Compound & Symmetry & Case & experiment & Method & Remark & Result \\
\hline
SnO2 & I4/m & - & SnO2 (P42/mnm): volume = 11.92 Å³/atom (diffraction) & DFT (r2SCAN) & - & average volume per atom 15.2 Å3/atom \\
Ta3Nb2CrC6 & P3m1 & - & - & PET-OMat-S (machine-learned potential) & - & elastic constant C44 195.4 GPa; Poisson's ratio (Voigt–Reuss–Hill average) 0.247; longitudinal sound speed in the polycrystalline material 6.773 km s⁻¹; vt (polycrystal) 3.925 km s⁻¹; θD from elastic constants 584.8 K \\
LuAuAg & I4mm & - & - & DFT (PBEsol) & - & electronic density of states near the Fermi level (within about 0.2 eV) 0.326 states/eV per atom; average Fermi velocity 6.839 10⁵ m/s; Hill shear modulus 45.32 GPa; polycrystalline Young's modulus (Hill) 119.8 GPa; elastic constant C11 138.7 GPa; elastic constant C12 102.7 GPa \\
Pd5SnGa & P4/mmm & - & - & PET-OMAD-S (machine-learned potential) & - & elastic constant C44 69.64 GPa; Poisson's ratio (Voigt–Reuss–Hill average) 0.341; longitudinal sound speed in the polycrystalline material 4.632 km s⁻¹; vt (polycrystal) 2.274 km s⁻¹; θD from elastic constants 302.7 K \\
K3In2Br5 & I4/mmm & (100) in-plane biaxial strain of -3.6%, no out-of-plane cell relaxation & - & PET-OMat-S (machine-learned potential) & - & strain energy Es 11.70 meV atom⁻¹; direction-averaged in-plane stress σip (positive for tension) -1.486 GPa \\
Ca4Cu4TeSSe4 & P-1 & - & - & MACE-MPA-0 (machine-learned potential) & - & average volume per atom 23.0 Å3/atom \\
TiTaFeCo & F-43m & - & - & EAM (force field) & - & average volume per atom 13.9 Å3/atom \\
BaSrAu2Sn & Cm & - & - & DFT (PBEsol) & - & electronic density of states near the Fermi level (within about 0.4 eV) 0.403 states/eV per atom; energy relative to the Imm2 ordering with 100% unlike pairs -2.986 meV atom⁻¹ \\
C16H8F6O6S2 & P-1 & at 1 gigapascals & - & DD-r²SCANH & - & theoretical smallest valence-to-conduction band gap at the same k-point 4.011 eV \\
KAlSeS & P1 & - & - & TM & doubtful: it includes the strain energy of another functional's geometry & configurational energy (C2 ordering taken as zero) -2.045 meV atom⁻¹ \\
LaY2RhPd2Ge3 & Amm2 & - & - & mBEEF & - & theoretical energy gap 0.00 eV \\
Ga4AlN2P3 & R3m & at 10 gigapascals & - & hybrid DFT (HSE06) & - & theoretical energy gap 0.00 eV \\
LaSc2Si4 & Immm & - & - & vdW-DF-C09 & - & electronic density of states near the Fermi level (within about 0.2 eV) 0.444 states/eV per atom \\
Ti3W3CN5 & P3m1 & - & - & DFT (r2SCAN) & - & ρ 10.83 g/cm³; mean nearest-neighbor separation 2.125 angstrom; cell parameter a 2.954 angstrom; c 15.78 angstrom; average of the 6 shortest interatomic distances from the W site 2.199 angstrom \\
C4H12Br6O4Ta2 & P-1 & - & volume = 14.38 Å³/atom (100 K, diffraction) & r²SCAN+D3(BJ) & - & average volume per atom 14.7 Å3/atom \\
YTaBi2O8 & Immm & - & - & DFT (PBEsol) & - & Hill shear modulus 61.25 GPa; polycrystalline Young's modulus (Hill) 161.9 GPa; largest normal-mode wavenumber at the simulation cell's Brillouin-zone center 785.1 cm-1; Poisson's ratio (Voigt–Reuss–Hill average) 0.322; longitudinal sound speed in the polycrystalline material 5.410 km s⁻¹; vt (polycrystal) 2.775 km s⁻¹ \\